Calculated properties

hybrid DFT (HSE06) run on Cd3SnTe4 (Pm-3m) (remark: doubtful: it includes the strain energy of another functional's geometry) finished: E_mix (ref. SnTe and CdTe, both Fm-3m) = -11.04 meV atom⁻¹
r²SCAN+rVV10 run on Ru4VNb3 (P4/mmm, #123), neutral vacancy on the Nb sublattice (12-fold site), supercell size: 32 atoms finished: D(E) averaged from about 0.4 eV below to about 0.4 eV above EF = 0.854 states/eV per atom
hybrid DFT (HSE06) run on SrPbTeO6 (P312), neutral Pb interstitial, 27-atom cell, from the pure elements (remark: doubtful: it includes the strain energy of another functional's geometry) finished: defect formation energy = 0.86 eV
DFT (LDA) run on Bi4Y5S (I4/m, #87), (110) surface plane, thickness t = 6.8 Å finished: vacuum work function = 4.20 eV
hybrid DFT (HSE06) run on ordered Cd0.8Hg0.2Te (I-4m2, #119), neutral vacancy on the Cd sublattice (site 2 of 2), supercell size: 30 atoms finished: calculated largest energy gap near the Fermi level = 1.146 eV, calculated highest occupied to lowest unoccupied eigenvalue gap = 0.000 eV; vs lab value: undoped Cd0.8Hg0.2Te (alloy, F-43m): band gap 1.05 eV (300 K, optical transmission)
DFT (r2SCAN) run on CsIF6 (R-3), Cl substituting for F, 1 in 18 finished: substitution energy = 1.19 eV
r²SCAN+D3(BJ) run on PtLi2Br6 (P-31m, #162), 2D slab, thickness 1 layer finished: E_form = -1.14 eV atom⁻¹
hybrid DFT (HSE06) run on ordered AlP0.75As0.25 (P3m1, #156) finished: calculated Eg (direct) = 2.897 eV
DFT-PBEsol run on PdRb2F2Cl2 (Cmmm, #65) finished: calculated highest occupied to lowest unoccupied eigenvalue gap = 1.581 eV
r²SCAN+D3(BJ) run on AgBa2O3 (Immm, #71), N substituting for O (next to 2 Ag), 1-in-15 replacement (remark: doubtful: it includes the strain energy of another functional's geometry) finished: substitution energy = 4.28 eV
optPBE-vdW run on ZnKSb (P-6m2, #187), (11-20) surface plane, thickness t = 6.7 Å finished: E_vac − E_CBM = 3.31 eV
AM05 run on cubic yttria (Ia-3, #206), H substituting for O, 1-in-24 replacement finished: total magnetization of the cell = 1 μ_B, maximum spin magnetic moment on a single atom = 0.229 μ_B
PET-OMat-S+D3(BJ) (machine-learned potential) run on Sc2Br2Cl (C2/m), neutral Sc interstitial, 30-atom cell, from the pure elements finished: defect formation energy = 0.40 eV
DFT (r2SCAN) run on Al2CuNi (Fm-3m, #225), (110) surface plane, thickness t = 4.1 Å finished: specific surface energy = 1.46 J m-2
DFT-PBEsol run on AlPt8 (I4/mmm, #139) finished: V/N = 14.8 Å³ per atom
hybrid DFT (HSE06) run on AgCl (P42/mnm), Cd substituting for Ag, 1 in 16 (remark: doubtful: it includes the strain energy of another functional's geometry) finished: substitution energy = 0.65 eV
hybrid DFT (HSE06) run on InAg5Sr (I-4m2, #119), (100) surface plane, thickness t = 3.6 Å (remark: doubtful) finished: D(E) averaged from about 0.2 eV below to about 0.2 eV above EF = 0.367 states/eV per atom
mBEEF run on TiScO (P4/nmm, #129), Sn substituting for Ti, 1-in-8 replacement finished: D(E) averaged from about 0.4 eV below to about 0.4 eV above EF = 0.626 states/eV per atom
vdW-DF-cx run on HfIrCuAl (F-43m) finished: D(E) averaged from about 0.2 eV below to about 0.2 eV above EF = 0.596 states/eV per atom, Fermi velocity averaged over the Fermi surface = 4.197 10⁵ m/s
hybrid DFT (HSE06) run on ordered Mg0.75Zn0.25O (P4/nmm, #129), (100) surface plane, thickness t = 6.0 Å finished: ionization potential = 5.47 eV
hybrid DFT (HSE06) run on FeNi3 (P63/mmc, #194) finished: D(E) averaged from about 0.4 eV below to about 0.4 eV above EF = 0.289 states/eV per atom, spin polarization near the Fermi level = -34.74 %, maximum spin magnetic moment on a single atom = 3.442 μ_B; vs lab value: FeNi3 (Pm-3m): ordered moment 3 μB (for Fe, ordered alloy, approximate value, neutron scattering)
DFT (r2SCAN) run on BiPd14Zr (P4/mmm, #123), neutral vacancy on the Pd sublattice (site 3 of 5), 32-site supercell, all Δμ = 0 relative to the elemental phases finished: defect formation energy = 1.60 eV
hybrid DFT (HSE06) run on A15 PdV3 (Pm-3n, #223) finished: V/N = 13.5 Å³ per atom; vs lab value: volume 13.96 Å³/atom (diffraction)
DFT-PBEsol run on CrRuP2 (Pmc21, #26) finished: E_form = -0.63 eV atom⁻¹
hybrid DFT (HSE06) run on Bi2MgBa2 (C2/c, #15), Au substituting for Mg, 1-in-6 replacement finished: calculated largest energy gap near the Fermi level = 0.871 eV, calculated highest occupied to lowest unoccupied eigenvalue gap = 0.000 eV
PBEsol+SOC run on Ir3Ca5S6O6 (P-62m, #189) finished: D(E) averaged from about 0.4 eV below to about 0.4 eV above EF = 0.527 states/eV per atom, maximum spin magnetic moment on a single atom = 0.401 μ_B, magnitude of the largest atomic orbital magnetic moment = 0.164 μ_B
DFT (r2SCAN) run on WRhPt (I4mm), (110) surface, 7.8 Å film finished: vacuum work function = 4.98 eV
WC run on NiTa8 (I4/mmm, #139) finished: D(E) averaged from about 0.2 eV below to about 0.2 eV above EF = 0.868 states/eV per atom
AM05 run on ZnAu2Mn, slab cut parallel to the (110) plane, thickness ~9 Å, Pd replacing the outermost Au atoms finished: vacuum work function = 4.34 eV
PET-MAD-S 1.6 (machine-learned potential) run on Sn5Ga3Ba2 (C222, #21), Pb substituting for Sn (site 1 of 4), 1-in-15 replacement finished: substitution energy = 0.16 eV
DFT (r2SCAN) run on La8P4Se3 (C2/m) finished: bulk elastic modulus = 67 GPa
DFT-PBEsol run on FeB (iron monoboride) (I41/amd, #141) finished: magnetic moment = 0.66 μB/atom; vs lab value: FeB (Pnma): saturation moment per atom 0.56 μB (extrapolated to 0 K)